1. CoGeP (#216): r2SCAN magnetic moment per atom 0.0 μB per atom
2. barium zinc oxysulfide (#63): HSEsol calculated electronic band gap 3.2 eV [lab value: optical gap = 3.9 eV (give or take 0.3, at an unstated temperature, by diffuse-reflectance spectroscopy)]
3. Li2CuPO4 (#31): r2SCAN cell volume per atom 10 Å³/atom
4. samarium vanadate (#180), temperature: 1200: PET-OMat corrected by r2SCAN, by classical dynamics at 300 K coefficient of linear thermal expansion (CLTE) at 300 K from MD simulations using a DFT-corrected machine-learning potential -14.1 ×10⁻⁶ K⁻¹
5. Rb2AgNbS4 (#49): r2SCAN+rVV10 cell volume per atom 28 Å³/atom [lab value: Rb2AgNbS4 (Fddd): volume = 29.60 Å³/atom (diffraction)]
6. Zn2GaSbN4 (#31), gap: HSE06, wavelength: 589, thickness: 500: r2SCAN+D4 with independent particles and HSE06's gap electronic contribution to the relative permittivity at the independent-particle level 5.73
7. Mn2TlAsTe (Ama2): r2SCAN+rVV10 heat of formation -0.1 eV atom⁻¹
8. ordered Ba0.5Ca0.5Mg (#123): r2SCAN heat of formation -0.1 eV atom⁻¹